Calculated properties

| crystal | space group | case | experiment | functional | remark | result |
|---|---|---|---|---|---|---|
| HfNiGe | #216 | - | - | DFT-PBE | without LO-TO splitting | highest optical phonon frequency at Γ 237 1/cm |
| LiNbO3-type LiTaO3 | - | -0.5% biaxial strain parallel to (0001) | unstrained LiTaO3 (R3c): volume 10.56 Å³/atom (diffraction) | PET-MAD-S 1.6 (machine-learned potential) | - | volume 10 Å3/atom |
| TiW2N3 | #139 | - | - | WC | - | density of states within about 0.2 eV of the Fermi energy 0.535 states/eV per atom |
| L12 PtNi3 | #221 | - | - | DFT-PBE | - | density of states within about 0.2 eV of the Fermi energy 1.596 states/eV per atom; average electron speed at the Fermi level 2.239 10⁵ m/s; spin polarization near the Fermi level -69.66 %; largest on-site spin moment 0.696 Bohr magnetons |
| Co2CuAl2 | #139 | - | - | revPBE | doubtful: it includes the strain energy of another functional's geometry | E_form -0.2 eV per atom |
| Hf2VC3 | #164 | - | - | revPBE | - | density of states within about 0.2 eV of the Fermi energy 0.380 states/eV per atom |
| TiMoS4 | #187 | - | - | GFN1-xTB (tight binding) | doubtful: it relaxed to a cell whose proportions differ from the given one's by over 8% | volume 18 Å3/atom |
| Cs2CuInBr6 | I4/mmm | +1.5% biaxial strain in the (110) plane | - | DFT-PBE | doubtful: the k-points may have missed a band edge, or a crossing of bands | conduction-band effective mass 1.13 mₑ |
| In2ScAlN4 | #160 | - | - | PET-OMat-S (machine-learned potential) | - | lowest zone-center optical phonon frequency (negative if imaginary) 97.34 1/cm |
| wurtzite GaN | P63mc | -0.5% uniaxial strain along [0001] | - | Tersoff (force field) | - | ΔE vs. the undeformed cell 0.288 meV atom⁻¹; uniaxial stress σ (positive in tension) -1.611 GPa |
| CuGaSn2O6 | Pmm2 | on the lattice of CuInSn2O6 | - | DFT-PBEsol | - | mean NN distance 2.012 angstrom; ⟨dNN⟩ (Ga site, 8-fold coordination) 2.306 angstrom |
| 1T-HfS2 | P-3m1 | -3% biaxial strain in the (0001) plane | - | MACE-MPA-0+D3(BJ) (machine-learned potential) | - | lowest zone-center optical phonon frequency (negative if imaginary) 188.8 1/cm |
| GeZnSSe | P-6m2 | at 3 GPa | - | rev-vdW-DF2 | - | volume strain εV -9.685 % |
| Mg6ZnO7 | #166 | +0.5% biaxial strain parallel to (11-20) | - | rigid-ion Morse (force field) | - | volume 10 Å3/atom |
| GaSb-I | - | - | a = 6.095 Å (298 K), density 5.66 g/cm³ (sphalerite) | DFT-PBEsol | - | lattice parameter along the a axis 6.111 angstrom; ρ 5.572 g cm⁻³; mean NN distance 2.646 angstrom |
| LaSnAlTiO6 | F-43m | - | - | DFT (r2SCAN) | - | conduction-band effective mass 1.51 mₑ |
| Hf2TiNbSi4 | #47 | - | - | DFT-PBEsol | - | volume 16 Å3/atom |
| AuAg2In3 | #38 | [100] axis strained by +2%, remaining dimensions unchanged | - | SevenNet-0 (machine-learned potential) | - | ΔE vs. the undeformed cell 2.668 meV atom⁻¹; uniaxial stress σ (positive in tension) 1.921 GPa |
| PbZnSSe | P3m1 | on the lattice of PbCdSSe | - | HSE06@PBE | doubtful: the gap is so narrow that the bands may be crossed or inverted | calculated minimum vertical band gap 0.188 eV |
| CdZnSnO4 | #51 | -0.8% biaxial strain parallel to (001) | - | DFT-PBE | - | volume 13 Å3/atom |
| NiRu | #123 | lattice parameters set to NiFe values | - | DFT-PBE | - | density of states within about 0.2 eV of the Fermi energy 1.183 states/eV per atom; average electron speed at the Fermi level 4.177 10⁵ m/s; largest on-site spin moment 0.000 Bohr magnetons |
| KMgYN2 | #115 | under an applied pressure of 3 GPa | - | DFT (LDA) | - | conduction-band effective mass 0.33 mₑ |
| Li2ClI | P3m1 | - | - | PBE0 | - | calculated minimum vertical band gap 5.569 eV |
| CSi2O6 | C2 | - | - | DFT (LDA) | - | E_form -2.5 eV per atom |
| Li2CoGeO4 | #10 | +1% [010] uniaxial strain | - | DFT-PBEsol | - | density of states within about 0.2 eV of the Fermi energy 0.369 states/eV per atom; spin polarization near the Fermi level -99.63 %; largest on-site spin moment 2.476 Bohr magnetons; ΔE vs. the undeformed cell 0.759 meV atom⁻¹; uniaxial stress σ (positive in tension) 2.760 GPa |
| Pb3HfF10 | Pmmm | - | - | PET-MAD-S 1.6 (machine-learned potential) | - | E_form -3.1 eV per atom |
| In5GaAs6 | #157 | - | - | PET-OMAD-S (machine-learned potential) | without LO-TO splitting | highest optical phonon frequency at Γ 237 1/cm |
| Co3Cu4Ti | #156 | - | - | DFT-PBEsol | - | calculated Eg 0.0 eV |
| ordered Sc0.25In0.75N | #221 | -2.4% [111] uniaxial strain | - | DFT (LDA) | doubtful: the gap is so narrow that the bands may be crossed or inverted | calculated minimum vertical band gap 0.396 eV |
| MgHgH3F | #38 | under an applied pressure of 2 GPa | - | DFT-PBE | - | volume 12 Å3/atom |
| Y5Ni2Sb | #140 | - | - | DFT-PBE | - | lattice parameter along the a axis 7.653 angstrom; lattice parameter c 13.38 angstrom |
| In2GaAlO4 | #162 | -1% biaxial strain parallel to (0001) | - | PET-OMAD-S (machine-learned potential) | - | volume 12 Å3/atom |